crystal; space group; system; method; remark; net spin moment [μB/atom]; lab value
TbTaO4; C2/c; (010) surface, 10.9 Å film; HSE12; -; 1.00; -
Fe2Pt4Ni3; C2/m, no. 12; (110) face, 10.2 Å thick; DFT-PBEsol; -; 1.05; -
MnCr2O8; P-3; sheet, 1 layer; rVV10; -; 0.27; -
Gd2ZrO5; Cmcm, no. 63; (001) face, 10.9 Å thick; HSEsol; -; 1.75; -
CdFeGe2O6; C2/c, no. 15; -; DFT-r2SCAN; -; 0.41; -
RhAg2F8; C2/m, no. 12; (100) face, 9.6 Å thick; AM05; -; 0.15; -
Ti6Al2C; Fm-3m, no. 225; (111) face, 9.4 Å thick; DFT (LDA); -; 0.15; -
CuMnBiSe3; P2_1/m, no. 11; (010) face, 3.9 Å thick; r2SCAN+rVV10; not the ground state; 0.83; -
VWSn; I4/mmm, no. 139; (110) face, 4.5 Å thick; DFT-HSE06; -; 0.66; -
Mn2Fe2Pd5PtNi6; Fmmm, no. 69; -; DFT-PBEsol; -; 1.17; -
ZrFeSb; P6_3mc, no. 186; -; DFT (LDA); -; 0.31; -
ilmenite NiTiO3; R-3; -; HISS; not the ground state; 0.40; saturation moment per atom = 0.446 μB (in a saturating field, 1.5 K, pulsed-field magnetisation)
Fe5CoNi4; P4/mmm, no. 123; (110) face, 7.0 Å thick; DFT-r2SCAN; -; 1.96; -
Fe6Co2PdPtNi2; Cm; -; DFT-r2SCAN; -; 1.88; -
ordered Ta0.5Nb0.5WCo6; Fmm2, no. 42; -; DFT-PBEsol; -; 0.30; -
Fe10CoNi; P-1; -; HISS; -; 2.61; -
Li2RuSnO6; Pnn2, no. 34; (100) face, 7.4 Å thick; DFT-r2SCAN; -; 0.13; -
Fe6ZrGe4; R-3m, no. 166; (0001) face, 19.7 Å thick; optB86b-vdW; not the ground state; 1.20; -
Sc5TiIn6; Immm, no. 71; (001) face, 6.6 Å thick; DFT-HSE06; -; 0.24; -
Cs2LiFeCl6; -; (110)-oriented slab, approx. thickness 14 Å, F instead of the outermost Cl; HISS; -; 0.50; -
NiAlO4; Pmmm, no. 47; -; r2SCAN+SOC; -; 0.19; -
DyAl2Si2; P-3m1, no. 164; -; HISS; not the ground state; 1.02; -
Cr3Fe2Ir4; Immm; -; r2SCAN+rVV10; not the ground state; 1.27; -
MoCo3; Pmmn, no. 59; (100) face, 8.0 Å thick; WC; -; 0.48; -
Fe8Ga; I4/mmm, no. 139; -; DFT-PBEsol; -; 1.79; -
CeIr2Ge2; P4/nmm, no. 129; -; DFT-PBEsol; -; 0.10; -
LaCrOSe2; C2/m, no. 12; (010) face, 7.7 Å thick; DFT-HSE06; -; 0.70; -
Mg2Co3Ga; -; (10-10) film, about 8 Å thick (on the ordered crystal's own axes); DFT-PBEsol; -; 0.58; -
Sn2MnTe4; C2/m; (110) surface, 11.7 Å film; DFT (LDA); -; 0.50; -
PrMn2Ge2; I4/mmm; (100) surface, 3.9 Å film; DFT-PBEsol; doubtful; 1.68; -
FeCo4Ni4; I4/mmm, no. 139; (001) face, 6.9 Å thick; DFT (LDA); -; 1.35; -
Co4Zn; I4/m, no. 87; (110) face, 3.9 Å thick; DFT-PBEsol; -; 1.35; -